Simulation summary

Calculations on orthorhombic Al4 As2 P1 Sb1 (Pmm2) (under uniaxial strain of +0.8% in the [100] direction) with DFT-PBEsol yield a cell parameter a of 4.097 Å, a b-axis length of 8.148 Å, a unit-cell parameter c of 5.699 Å, a mass per unit volume of 3.583 g cm⁻³, a mean nearest-neighbor separation of 2.446 Å and a shortest Sb–neighbor distance in the first coordination shell of 2.614 Å. Calculations on hexagonal Hf9 Mn4 P1 (P6<sub>3</sub>/mmc) with DFT-PBE yield a cell parameter a of 8.384 Å and a unit-cell parameter c of 8.341 Å. With DFT-PBEsol, we obtain for NiAs-type CrSb (P63/mmc) (at 10 GPa) a cell parameter a of 3.831 Å, a unit-cell parameter c of 5.559 Å, a mass per unit volume of 8.167 g cm⁻³, a mean nearest-neighbor separation of 2.612 Å, a shortest Sb–neighbor distance in the first coordination shell of 2.612 Å and a longest Sb–X distance (X = first-shell neighbor) of 2.612 Å. As measured, CrSb (NiAs type, P63/mmc) at ambient pressure has a = 4.11, c = 5.47 Å. As measured, CrSb (P63/mmc) at ambient pressure has a density of 7.11 g/cm³. With DFT-PBEsol, we obtain for monoclinic Ag3 Cl5 Na2 (C2/m) (ε<sub>biax</sub> = -1% in the (100) plane) a cell parameter a of 13.03 Å, a b-axis length of 3.886 Å, a unit-cell parameter c of 9.314 Å, a mass per unit volume of 4.393 g cm⁻³, a mean nearest-neighbor separation of 2.728 Å and a shortest Na–neighbor distance in the first coordination shell of 2.758 Å. Calculations on orthorhombic Co4 Hf3 Ni2 Si6 (F222) (ε<sub>biax</sub> = -0.5% in the (001) plane) with DFT-PBEsol yield a cell parameter a of 5.205 Å, a b-axis length of 9.571 Å, a unit-cell parameter c of 15.73 Å, a mass per unit volume of 8.961 g cm⁻³, a mean nearest-neighbor separation of 2.346 Å and a shortest Si–neighbor distance in the first coordination shell of 2.217 Å. With DFT-PBEsol, we obtain for trigonal Ba3 N4 O9 Si6 (P3) a cell parameter a of 7.279 Å, a unit-cell parameter c of 6.767 Å, a mass per unit volume of 4.175 g cm⁻³, a mean nearest-neighbor separation of 1.793 Å, a shortest Ba–neighbor distance in the first coordination shell of 2.689 Å and a longest Ba–X distance (X = first-shell neighbor) of 3.141 Å. Calculations on monoclinic C1 N3 Ti4 (C2/m) (ε<sub>biax</sub> = +0.75% in the (001) plane) with DFT (r2SCAN) yield a cell parameter a of 10.08 Å, a b-axis length of 3.034 Å, a unit-cell parameter c of 5.199 Å, a mass per unit volume of 5.207 g cm⁻³, a mean nearest-neighbor separation of 2.122 Å and a shortest C–neighbor distance in the first coordination shell of 2.111 Å. Calculations on lonsdaleite (C) with DFT-PBEsol yield a cell parameter a of 2.498 Å, a unit-cell parameter c of 4.160 Å, a mass per unit volume of 3.549 g cm⁻³, a mean nearest-neighbor separation of 1.534 Å, a shortest C–neighbor distance in the first coordination shell of 1.534 Å and a longest C–X distance (X = first-shell neighbor) of 1.557 Å. Experimentally, it has a = 2.518, c = 4.178 Å (polycrystal, XRD). Experimentally, C (lonsdaleite, P63/mmc) has a density of 3.51 g/cm³. With DFT-PBE, we obtain for trigonal C2 Ge2 Hf1 Si3 (P3m1) (pressurized to 16 GPa) a cell parameter a of 3.010 Å, a unit-cell parameter c of 13.83 Å, a mass per unit volume of 6.610 g cm⁻³, a mean nearest-neighbor separation of 2.083 Å, a shortest Ge–neighbor distance in the first coordination shell of 2.343 Å and a longest Ge–X distance (X = first-shell neighbor) of 2.591 Å. With DFT (r2SCAN), we obtain for tetragonal O6 Sc1 Sr2 Ta1 (P4/mmm) a cell parameter a of 4.045 Å, a unit-cell parameter c of 8.174 Å, a mass per unit volume of 6.173 g cm⁻³ and a mean nearest-neighbor separation of 2.136 Å. With DFT (r2SCAN), we obtain for orthorhombic S5 Ta2 (Cmmm) (pressurized to 3 GPa) a cell parameter a of 4.847 Å, a b-axis length of 14.51 Å, a unit-cell parameter c of 4.709 Å, a mass per unit volume of 5.238 g cm⁻³, a mean nearest-neighbor separation of 2.361 Å and a shortest S–neighbor distance in the first coordination shell of 2.323 Å. With DFT-PBE, we obtain for rhombohedral Co1 Fe2 Mn1 (R3m) (remark: doubtful) a cell parameter a of 2.485 Å, a unit-cell parameter c of 24.46 Å, a mass per unit volume of 8.591 g cm⁻³, a mean nearest-neighbor separation of 2.462 Å, a shortest Mn–neighbor distance in the first coordination shell of 2.439 Å and a longest Mn–X distance (X = first-shell neighbor) of 2.488 Å.